Simulation summary

AuAg (R-3m); HSE06 hybrid DFT (remark: doubtful: it includes the strain energy of another functional's geometry); total energy with respect to the P21/m structure: 8.93 meV atom⁻¹
Li2In2Te3S (C2); DFT (PBEsol); average first-shell bond length around the Li site: 2.399 Å
LaH2I (R-3m); rev-vdW-DF2; ΔHf: -1.11 eV/atom
VCrN (P-31m); mBEEF; D(E) averaged from about 0.4 eV below to about 0.4 eV above EF: 0.879 states/eV per atom
ScRhGe (P-62m), -0.8% uniaxial deformation along [11-20]; r2SCAN meta-GGA; a-axis lattice constant: 6.658 Å; lattice parameter c: 3.852 Å; ρ: 7.464 g/cm3; mean distance to the closest neighbouring atom: 2.609 Å; smallest first-neighbour distance of rhodium: 2.514 Å; distance from rhodium to the furthest atom in its first coordination sphere: 3.108 Å [lab value: unstrained ScRhGe (P-62m): a = 6.672, c = 3.794 Å]
bcc elemental iron (Im-3m), -0.8% uniaxial deformation along [111]; DFT (PBEsol); atomic volume: 10.8 Å³ per atom [lab value: unstrained Fe (Im-3m): volume = 11.73 Å³/atom (diffraction)]
Hf2CSb (P63/mmc); HSE06 hybrid DFT; atomic volume: 17.3 Å³ per atom
CdHfN2 (P3m1); DFT (PBEsol) (remark: doubtful); mean high-frequency relative permittivity: 9.175; long-wavelength index of refraction (isotropic average): 3.029
ordered In0.2Ga0.8P0.6Sb0.4 (Imm2); HSE06 hybrid DFT; atomic volume: 24.6 Å³ per atom
zinc-blende iron mononitride (F-43m); DFT-LDA; D(E) averaged from about 0.2 eV below to about 0.2 eV above EF: 0.707 states/eV per atom; ⟨vF⟩: 3.503 10⁵ m/s
IrSbTe (P213), (111)-plane biaxial strain: +2%; TM; computed Eg: 0.63 eV
Ni6AlSe2 (I4mm); PET-OMat-S (machine-learned potential) (remark: without LO-TO splitting); ω_max(Γ): 322 cm⁻¹
Ti3HfC3 (Cmcm); MACE-MPA-0 (machine-learned potential); lowest zone-center optical phonon frequency (negative if imaginary): 120.0 cm⁻¹
CoCu (P-3m1), at 10 GPa; MVS; magnetic moment: 0.88 Bohr magnetons per atom
Mo3Au5 (Cmmm); r2SCAN meta-GGA; atomic volume: 16.9 Å³ per atom
Mo2NbSnS8 (Amm2), -1.6% uniaxial strain along [001]; r2SCAN meta-GGA; D(E) averaged from about 0.4 eV below to about 0.4 eV above EF: 0.364 states/eV per atom
Sr2LiCuP2 (Pmm2); HSE06 hybrid DFT; atomic volume: 21.6 Å³ per atom
Hf3TiC2S2 (P-3m1); DFT-LDA (remark: doubtful: it includes the strain energy of another functional's geometry); ΔHf: -1.55 eV/atom
Sr4Al6O12S (I-43m); SevenNet-l3i5 (machine-learned potential); modulus of rigidity (Hill average): 31.72 GPa; E_VRH: 84.67 GPa; elastic stiffness constant C11: 116.5 GPa; elastic stiffness constant C12: 69.68 GPa; elastic stiffness constant C44: 38.89 GPa; VRH Poisson's ratio: 0.335
ordered Si1.5Sn0.5C (P3m1), 8 GPa; r2SCAN meta-GGA; D(E) averaged from about 0.4 eV below to about 0.4 eV above EF: 0.120 states/eV per atom
BaTa7O9 (P4/mmm); PET-OMAD-S (machine-learned potential); atomic volume: 12.6 Å³ per atom
MgHg2Be2Te5 (I-4m2); PET-OMat-S (machine-learned potential); bulk modulus: 41 GPa
Y4N3 (R-3m), 4 GPa; DFT (PBEsol); atomic volume: 16.3 Å³ per atom
C14H14N4O4 (P-1); RS-DDH; computed Eg: 4.60 eV